According to PBEsol, orthorhombic Ti-Ru compound Ti3Ru (Immm) has a density of states within about 0.2 eV of the Fermi energy of 1.096 states/eV per atom and a Fermi-surface average of vF of 2.763 10⁵ m/s. At the r2SCAN level, a S-on-O substitution (next to 1 Ir) in tetragonal lanthanum iridium oxide La2IrO5 (I-4) (1 in every 20 substituted) shows a density of states within about 0.4 eV of the Fermi energy of 0.191 states/eV per atom, a net magnetic moment of the simulation cell (spin only) of 0.000 μB and a highest spin moment of any atom of 1.264 μB. At the r2SCAN level, the tetragonal Ca-Zr-Pd compound Ca3ZrPd4 (110) surface (P4/mmm) (film thickness 4.8 Å) shows a workfunction of 3.01 eV. At the r2SCAN level, the (001) surface of LaScO3 (P21/m) (12.8 Å film) shows a calculated minimum direct energy gap of 3.980 eV. When bulk LaScO3 (Pnma) is measured, the band gap is 6.0 eV (onset of optical conductivity). According to r2SCAN, a Mo-on-Zr substitution (next to 3 N) in rhombohedral Zr3CN (R3m) (1 in every 21 substituted) has a ΔE_sub of 1.85 eV. At the r2SCAN level, monoclinic lithium thorium thallium sulfide Li2ThTl2S4 (C2/m) shows a cell length a of 15.02 Å, a cell parameter along the b axis of 4.171 Å and a c lattice constant of 7.510 Å. According to r2SCAN, the tetragonal europium rhodium silicide EuRhSi3 (100) surface (I4mm) (film thickness 8.3 Å) has a density of states within about 0.2 eV of the Fermi energy of 0.854 states/eV per atom, a DOS spin polarization near EF of 49.55 % and a highest spin moment of any atom of 6.458 μB. According to HSE06, Cs2MnF2Cl4 (I4/mmm) has a highest spin moment of any atom of 2.833 μB. According to PBEsol, the (100) surface of Mg2Si (P4/nmm) (4.1 Å film) has a density of states within about 0.2 eV of the Fermi energy of 0.210 states/eV per atom. At the SevenNet-0 (machine-learned potential) level, the trigonal strontium calcium copper arsenide SrCaCu2As2 (11-20) surface (P-3m1) (film thickness 6.3 Å) shows a surface energy σ of 0.75 J m-2. According to BEEF-vdW, a Ga-on-Pt substitution in tetragonal Pt-Ni-Al compound Pt2NiAl3 (P-4m2) (1 in every 8 substituted) has a density of states within about 0.4 eV of the Fermi energy of 0.528 states/eV per atom. At the HSE12 level, the (100) surface of SrLaNiO4 (I4mm) (7.6 Å film) shows a highest spin moment of any atom of 1.377 μB. According to mBEEF, a neutral Al vacancy (site 2 of 3) in tetragonal Sr-Mg-Au-Al compound Sr2MgAu3Al4 (P-4m2) (30 atoms/cell) has a density of states within about 0.4 eV of the Fermi energy of 0.496 states/eV per atom. At the r²SCAN+rVV10 level, a 2D sheet of monoclinic Sn3Se3S (P21/m) (2-layer) shows an average nearest-neighbor distance ⟨dNN⟩ of 2.650 Å, a thickness excluding van der Waals radii of 16.29 Å and an average interlayer spacing of 8.813 Å. At the mBEEF level, cubic Ir-Al compound Ir7Al (Fm-3m) shows a density of states within about 0.4 eV of the Fermi energy of 0.793 states/eV per atom. At the HSE06 level, a neutral Ti vacancy (site 2 of 3) in orthorhombic niobium titanium oxide NbTi3O8 (Pmm2) (pure-element reservoirs, 24-atom supercell) (remark: doubtful: it includes the strain energy of another functional's geometry) shows a formation enthalpy of 12.67 eV.